Calculated properties

At the HSE06 level, ordered Sr0.25Ca0.75O (Pm-3m, cubic) shows a calculated direct gap Eg^dir of 5.02 eV.
According to HSE06, InPS4 (I-4, tetragonal) has a calculated direct gap Eg^dir of 3.60 eV. Experiment gives it a band gap of 3.44 eV.
According to HSE06, Rb2CuHS2 (P21/m) has a calculated direct gap Eg^dir of 2.75 eV.
At the r2SCAN+D4 level, germanium(II) sulfide (GeS) (P63mc, hexagonal) shows a calculated direct gap Eg^dir of 0.65 eV. Experimentally, GeS (Pnma) has a smallest direct gap of 1.7 eV (single crystal, 20 K, photoreflectance).
According to HSE06, BaSiN2 (Cmce, orthorhombic) has a calculated direct gap Eg^dir of 4.30 eV. Experimentally, it has a band gap of 4.1 eV (powder, diffuse reflectance).
According to HSE06, vacancy-ordered double perovskite cesium palladium(IV) bromide has a calculated direct gap Eg^dir of 1.51 eV.
At the HSE06 level, Sr3Ga2O5I2 (I4/mmm, tetragonal) shows a calculated direct gap Eg^dir of 2.40 eV.
According to HSE06, TlBi(AsO4)2 (I-4m2, tetragonal) has a calculated direct gap Eg^dir of 3.51 eV.
According to PBE0, HfTe3O8 (Ia-3, cubic) has a calculated direct gap Eg^dir of 6.05 eV and a volumetric mass density of 6.12 g/cc.
According to HSE06, mercury difluoride (HgF2) (Fm-3m, cubic) has a calculated direct gap Eg^dir of 2.90 eV and a calculated band gap including spin-orbit coupling of 2.48 eV.
At the HSE06 level, Tl2ZnSiO4 (R3, rhombohedral) shows a calculated direct gap Eg^dir of 3.73 eV.
According to HSE06, PbZrSi2O8 (I-4m2, tetragonal) has a calculated direct gap Eg^dir of 2.99 eV.
According to HSE06, Be2PoTe (R3m, rhombohedral) has a calculated direct gap Eg^dir of 3.05 eV.
According to HSE06, La2GeI2 (R-3m, rhombohedral) has a calculated direct gap Eg^dir of 0.76 eV.
At the HSE06 level, ThO2 (Fm-3m) shows a calculated direct gap Eg^dir of 6.23 eV, a volumetric mass density of 10.09 g/cc and a decomposition energy (negative if stable) of -356 meV atom⁻¹. Measurements on it find a band gap of 5.5 eV (approximate) and a density of 10 g/cm³ (face-centered cubic, 298 K, x-ray).
At the HSE06 level, RhOF (Pmn21, orthorhombic) shows a calculated direct gap Eg^dir of 2.26 eV.